Calculated properties

crystal  space group  case  lab value  method  remark  low-frequency dielectric constant
CsLiI2  P4/nmm  -  -  DFT (PBEsol)  -  8.1
InAl2PAs2  I-4m2  -  -  DFT (PBEsol)  doubtful  12.9
coesite (silica)  -  biaxially strained by -1.2% in the (100) plane  unstrained SiO2 (amorphous, fused quartz): static permittivity 3.9 (at 1 MHz)  DFT (r2SCAN)  -  5.1
rhombohedral Cs3PS3  R3m  -  -  r²SCAN+D4  -  8.5
trigonal AsNO  P32  -  -  DFT (PBEsol)  -  9.6
half-Heusler HfRhSb  F-43m  -  -  DFT (PBEsol)  -  21.8
tetragonal rubidium cadmium hydride (Rb3CdH5)  I4/mcm  -  -  DFT (PBEsol)  -  8.8
rhombohedral yttrium indium aluminum nitride (Y2In2AlN5)  R-3m  applied [0001]–[11-20] shear of +3%  -  DFT (r2SCAN)  -  38.2
monoclinic HgLi2SiS3Te  Cm  -  -  DFT (PBEsol)  doubtful  11.7
monoclinic barium magnesium telluride (BaMgTe2)  Cm  -  -  r²SCAN+D4  -  15.3
triclinic Zn4Cd2SeS5  P1  +3% [001] uniaxial strain, lateral dimensions fixed  -  DFT (PBEsol)  -  10.1
Na2PbHgCl6  R3  -  -  DFT (PBEsol)  -  12.4
rhombohedral PbSnAlLiO6  R3  -  -  DFT (PBEsol)  -  13.9
Na2SnGeCl6  R3  -  -  DFT (r2SCAN)  -  5.3
M'-LuTaO4  P2/c  -  static permittivity 16.2 (M'-type fergusonite, P2/a, ceramic, 300 K, infrared reflectivity fit)  DFT (PBEsol)  -  18.0
15R-zinc sulfide  R3m  -  ZnS (sphalerite, F-43m): static permittivity 8.3 (mineral)  DFT (r2SCAN)  -  8.4